DFT results

Within the study of adsorption in BEEF-vdW (on RPBE's structures), a (011̄2)-oriented surface of rhombohedral Ag₄ScSn₃Te₈ in R3̄m, No. 166 (slab: large) is found to have a σ_BEEF-vdW(ΔE_ads(H)) of 0.21 eV. A (100)-oriented surface of monoclinic CaGa₂Se₄ in C2/m, No. 12 was studied in r2SCAN+rVV10, where its specific surface energy equals 0.12 J/m2. Within r²SCAN, the (11-20) surface of Sc2HgB3 in P-3m1 is found to have an oxygen adsorption energy calculated with the r²SCAN functional of -2.93 eV. The (111) surface of Li2BaSrP2 in Pnnm was studied in r²SCAN, where its specific surface energy equals 0.69 J/m2. Within r²SCAN, a (213̄0)-oriented surface of hexagonal YHfRe₄ in P6₃mc, No. 186 is found to have a specific surface energy of 2.71 J/m2. Within r²SCAN, Ni9Al6Si10 in R-3m is found to have a ΔHf of -0.51 eV/atom. Within r²SCAN, the H interstitial (Hᵢ) in tetragonal Fe₃RuPd₁₂ in P4/mmm, No. 123 is found to have an interstitial hydrogen binding energy of -0.15 eV, a relaxation volume Ω_rel of an interstitial hydrogen atom of 3.1 Å3, a M_tot(host cell + one H atom) − M_tot(host cell) of 0.05 μ_B and a total moment difference M_tot(host) − M_tot(host + one H atom) of -0.05 μ_B. Within OFR2, cubic IrPt₆CuSi₄ in P4̄3m, No. 215 is found to have a mass per unit volume of 14.17 g/cc and a D(EF) of 0.27 per eV per atom. Within r²SCAN, hexagonal Ti₇In₂Ga₂B₈ in P6̄m2, No. 187 is found to have a magnetic moment of 0.00 Bohr magnetons per atom. tetragonal SrZrRu₃Sn₂ in P4/nmm, No. 129 was studied in r2SCAN+rVV10, where its compression modulus equals 98 GPa. Within r²SCAN, monoclinic MoO₃ in P2/c, No. 13 is found to have a volume of 13.5 Å³/atom. When MoO3 (Pnma) is measured, the volume is 12.69 Å³/atom (diffraction). Within a search for hops corrected in HSE06 (with a learned potential, which alone relaxed some or all structures), orthorhombic MgNiSiO₄ in Imma, No. 74 (ion: Mg, by: vacancy, directions: 1) is found to have a HSE06 migration energy for vacancy-mediated Mg diffusion along the most favorable pathway of 0.73 eV. triclinic NiSnF₈ in P1̄, No. 2 was studied in r2SCAN+rVV10, where its G equals 20 GPa and its elastic modulus equals 51 GPa. orthorhombic ordered Ga₀.₇₅Al₀.₂₅N in Cmc2₁, No. 36 was studied in a calculation of effective masses (r2SCAN on HSE06's structure, without spin-orbit coupling), where its depth of the highest opposite-spin valence state below the valence band maximum equals 0.00 eV. A (032)-oriented surface of monoclinic LiMgZnAlS₄ in Pc, No. 7 was studied in r²SCAN, where its specific surface energy equals 0.58 J/m2. Within r²SCAN, interstitial He in Sc4GaN3 in P63/mmc is found to have an interstitial helium binding energy of -1.58 eV, a relaxation volume Ω_rel of an interstitial helium atom of 4.3 Å3 and a M_tot(host cell + one He atom) − M_tot(host cell) of 0.00 μ_B. Within r²SCAN, orthorhombic Zr₇N₉ in Immm, No. 71 is found to have a magnetic moment of 0.00 Bohr magnetons per atom. A (021)-oriented surface of monoclinic LiTiTa₃N₅ in C2/m, No. 12 was studied in r²SCAN, where its specific surface energy equals 2.35 J/m2. Within r2SCANh, CdSe2 in Pbca is found to have a calculated band-gap energy of 1.27 eV. Within r2SCAN+rVV10, tetragonal TiNbV₂O₉I in P4/n, No. 85 is found to have a ΔHf of -2.60 eV/atom. Within r2SCAN+rVV10, rhombohedral ordered SnTe₀.₅Se₀.₅ in R3m, No. 160 is found to have a mass per unit volume of 6.23 g/cc, an energy above the convex hull of competing phases of 29 meV per atom and an E_coh of 3.36 eV/atom. Within r²SCAN, tetragonal ZrTaSi₂AsS in P4/nmm, No. 129 is found to have a ΔHf of -0.94 eV/atom. Within HSE06, tetragonal NaBa₄O₄ in I4/m, No. 87 is found to have a calculated smallest valence-to-conduction band separation at the same k-point of 1.47 eV. Within r²SCAN, monoclinic CaZnMoO₅ in C2/m, No. 12 is found to have a mass per unit volume of 3.47 g/cc and an E_coh of 5.26 eV/atom.